Calculations on a sheet of InGaSe2 (+3.2% uniaxial strain along a shortest lattice vector) with PBE (remark: doubtful) yield an electron affinity χ of 4.60 eV. With MACE-MPA-0 (machine-learned potential), we obtain for PdPtNi [P3m1] a C44 of 62.33 GPa, a Poisson's ratio (Hill) of 0.342, a polycrystalline P-wave velocity of 4.581 km s⁻¹, an isotropic aggregate VS of 2.244 km s⁻¹ and a θD^el of 309.5 K. Calculations on cubic strontium hafnium oxide with LDA yield a modulus of rigidity (Hill average) of 115.3 GPa, an E_VRH of 288.1 GPa, a C11 of 412.4 GPa, a C12 of 81.17 GPa and a C44 of 90.14 GPa. Measurements on SrHfO3 (orthorhombic perovskite, Pnma) find a shear modulus of 87.9 GPa (ceramic, 298 K, 91% dense, ultrasonic pulse-echo). Measurements on SrHfO3 (perovskite, Pnma) find a Young's modulus of 194 GPa. With PBE, we obtain for niobium monophosphide (NbP) [F-43m] an average volume per atom of 21.7 Å3/atom. Calculations on CuAlO2 [P4mm] with MACE-MPA-0 (machine-learned potential) (remark: without LO-TO splitting) yield a maximum zone-center phonon frequency (no LO-TO splitting) of 718 1/cm. Experiment gives CuAlO2 (delafossite, R-3m) a highest zone-centre phonon of 767 cm⁻¹ (powder, Raman spectroscopy). Calculations on V2GeO [Cmmm] (at 16 GPa) with PBEsol yield a unit-cell parameter a of 4.783 angstrom, a unit cell dimension b of 7.283 angstrom, a cell length c of 2.554 angstrom, a crystallographic density Dx of 7.113 g/cc, a mean NN distance of 2.068 angstrom and a d_min(Ge–first shell) of 2.391 angstrom. With HSE06@PBE, we obtain for MgCd5Se3Te3 [P3m1] (uniaxially strained by +1% along [0001], zero transverse strain) a calculated smallest direct gap of 0.997 eV. With PET-OMAD-S (machine-learned potential), we obtain for a sheet of InS a mean 2D Young's modulus of 50.48 N/m. With GLLB-SC, we obtain for GaAlPAs [P3m1] (-0.5% biaxial strain in the (0001) plane) a hole effective mass mh* harmonically averaged over directions of 0.250 mₑ. Calculations on Sr2LuVO6 [Fm-3m] with r²SCAN yield a largest local spin magnetic moment μ_spin of 0.000 μB. Calculations on ordered ZnS0.5Se0.5 [Cm] with HSE06@PBE yield a calculated smallest direct gap of 2.787 eV. Calculations on ZnInAlO4 [Imma] (shear strain of +1.12% between the [100] and [001] directions) with r²SCAN yield an effective mass of electrons of 0.28 mₑ. Calculations on HfZrS4 [P-3m1] (-2.4% uniaxial strain along [1-100]) with PBE+D3(BJ) yield a mean strain normal to the load axis of 0.423 %. With PBEsol, we obtain for TiAgGa2 [P4/mmm] a crystallographic density Dx of 7.874 g/cc, a mean NN distance of 2.773 angstrom, a unit-cell parameter a of 4.057 angstrom, a cell length c of 3.782 angstrom and a mean distance between the gallium site and the 12 closest atoms of 2.805 angstrom. With PBE, we obtain for zeta-Mn2N [Pbcn] (+1.2% uniaxial strain along [001]) an average volume per atom of 9.8 Å3/atom. With PBE, we obtain for GaAl2 [I4/mmm] a DOS near EF (about ±0.2 eV) of 0.411 states/eV per atom. With PBE0@PBE, we obtain for W2MoO9 [Cmmm] a calculated energy gap of 2.45 eV. With PBEsol, we obtain for NiMo [P4/mmm] a DOS near EF (about ±0.2 eV) of 1.041 states/eV per atom and a Fermi-surface average of vF of 4.094 10⁵ m/s. Calculations on Hf3Ru3BiAsP [P-6] (at 10 GPa) with PBEsol yield an average volume per atom of 15.9 Å3/atom. With revPBE, we obtain for cubic barium titanium oxide [Pm-3m] (remark: doubtful: it includes the strain energy of another functional's geometry) a ΔE relative to P4mm of 9.30 meV per atom. With PBEsol, we obtain for Ti4CoAl7 [Pmmm] (remark: not the ground state) a DOS near EF (about ±0.4 eV) of 0.684 states/eV per atom, a spin polarisation near the Fermi level of -7.13 % and a largest local spin magnetic moment μ_spin of 0.762 μB. Calculations on trigonal elemental selenium [P3_121] with HSE06 yield a calculated smallest direct gap of 1.971 eV. Experiment gives it a smallest direct gap of 1.95 eV (at an unstated temperature). With PBEsol, we obtain for cubic strontium titanium oxide [Pm-3m] (at 3 GPa) (remark: without LO-TO splitting) a maximum zone-center phonon frequency (no LO-TO splitting) of 551 1/cm. When SrTiO3 (cubic perovskite, Pm-3m) at ambient pressure is measured, the highest zone-centre phonon is 546.1 cm⁻¹ (single crystal, 300 K, FTIR reflectivity). Calculations on LaBiRu2O6 [P4/mmm] with PBEsol yield a formation enthalpy of -1.45 eV per atom.